formula	space group	case	method	result	measured
Mg4Pt5ZnGe5	#62	-	r²SCAN	average volume per atom 16.8 Å^3/atom	-
Li3Sr2Al	#194	-	PBE	magnetic moment 0.00 μ_B/atom	-
K3BaMgSn	#156	-	r²SCAN	maximum on-site magnetic moment 0.09 Bohr magnetons; saturation magnetic polarisation Js 0.01 T; magnitude of the spin polarization at the Fermi level 7 %	-
MgBeSi	P4/nmm	-	r²SCAN	average volume per atom 14.9 Å^3/atom	-
Ti6PdAl	#200	-	r2SCAN+rVV10	mass density 5.37 g cm⁻³; energy relative to competing phases 35 meV atom⁻¹; cohesive energy Ec 4.99 eV/atom; density of states at the Fermi level 0.95 per eV per atom	-
glaserite-type K3Na(SeO4)2	-	-	r2SCAN+rVV10	mass density 3.29 g cm⁻³; energy relative to competing phases -8 meV atom⁻¹; cohesive energy Ec 3.88 eV/atom	-
CsNbI6	#216	-	r²SCAN	p-type Fermi surface complexity factor Nv*K* (10²¹ cm⁻³, 600 K) 2.7	-
AcC6	#191	-	r²SCAN	mass density 5.96 g cm⁻³; energy relative to competing phases -8 meV atom⁻¹; cohesive energy Ec 7.15 eV/atom; density of states at the Fermi level 0.22 per eV per atom	-
AgNO3·H2O	#1	-	HSE06	calculated Eg (direct) 4.13 eV	-
Li2SbAsTe4	Cm	-	r2SCAN+rVV10	ΔEf -0.44 eV/atom	-
SrSeS	Ima2	-	a calculation of effective masses (r2SCAN on HSE06+D3's structure, without spin-orbit coupling)	lowest hole effective mass in any crystal direction 0.36 mₑ; hole effective mass in the heaviest direction 2.07 mₑ; splitting between the top two valence bands at the VBM 1.25 eV; minimum CB to CB+1 separation ΔE_min around the CBM 0.27 eV; minimum splitting between the top two valence bands near the VBM 1.15 eV	-
CaNbO3(OH)	#29	-	r²SCAN	average volume per atom 11.3 Å^3/atom	-
Ta6NbAl	#200	-	r²SCAN	ΔEf -0.08 eV/atom	-
CsPbBiS3	#11	-	r2SCAN+rVV10	average volume per atom 29.1 Å^3/atom	-
pyrochlore Sm2Hf2O7	-	-	r²SCAN	mass density 8.63 g cm⁻³; energy relative to competing phases -37 meV atom⁻¹	-
CsSnBrCl2	#14	-	HSE06	calculated band gap 2.89 eV	CsSnBrCl2 (alloy, Pm-3m): band gap = 2.42 eV (diffuse reflectance)
NdBiO4	#15	-	r²SCAN	ΔEf -2.13 eV/atom	-
LiSn	#10	-	isotropic Eliashberg theory in PBEsol	superconducting Tc within the isotropic approximation to Eliashberg theory 0.8 K	-
Tl2ThCl6	P-3m1	-	r2SCAN+rVV10	mass density 5.36 g cm⁻³; energy relative to competing phases 61 meV atom⁻¹; cohesive energy Ec 4.07 eV/atom	-
In6WO12	#148	-	r²SCAN	average volume per atom 12.3 Å^3/atom	volume = 12.19 Å³/atom (diffraction)
Mg2ZnBN3	#187	-	r2SCAN+rVV10	average volume per atom 12.0 Å^3/atom	-
Mg3TaON3	#8	start: r²SCAN	GW (G0W0@r2SCAN)	calculated band gap 2.29 eV	-
MS2-LiB	#194	-	r²SCAN	mass density 1.26 g cm⁻³; cohesive energy Ec 4.07 eV/atom; density of states at the Fermi level 0.187 per eV per atom	-
SrInN	#129	-	PBEsol	lowest intraband plasma frequency over all polarization directions 1.86 eV; largest principal value of the plasma frequency tensor 4.42 eV; root-mean-square band velocity at EF 7.93 10⁵ m/s; bulk resistivity times mean free path, ρ0λ 29.0 10⁻¹⁶ Ω m²; product of bulk resistivity and mean free path along the most favourable axis 21.6 10⁻¹⁶ Ω m²; highest ρλ among the transport axes 91.2 10⁻¹⁶ Ω m²	-